Measurements on BeO (P63mc) find a band gap of 10.5 eV (wurtzite, approximate value). wurtzite BeO [P63mc] was studied in HISS, where its computed smallest direct gap equals 10.85 eV. HfFeIrIn [F-43m] was studied in HISS (remark: doubtful), where its computed smallest direct gap equals 1.345 eV. Mg3Nb2O8 [C2/m, monoclinic] (-3% uniaxial strain along [001]) was studied in HSE06, where its computed smallest direct gap equals 6.187 eV, its energy relative to the unstrained cell equals 5.153 meV/atom and its uniaxial stress, positive in tension equals -4.599 GPa. Within HSE12s, B3N2P [Imm2, orthorhombic] is found to have a computed smallest direct gap of 1.637 eV. HfZr2PbO8 [I-42m, tetragonal] (at 5 GPa) was studied in HSE06, where its computed smallest direct gap equals 3.740 eV. CaLa2TiO6 [R3] (on the lattice of CaLa2HfO6) was studied in GGA-PBEsol, where its computed smallest direct gap equals 3.502 eV. In the lab, unstrained SrSiN2 (P21/c) shows a band gap of 4.2 eV (powder, diffuse reflectance). SrSiN2 [I-42d] (on the lattice of SrGeN2) was studied in LDA, where its computed smallest direct gap equals 3.064 eV. Within r2SCAN0+SOC, Cs2CdCl2Br2 [I4/mmm, tetragonal] is found to have a computed smallest direct gap of 5.238 eV.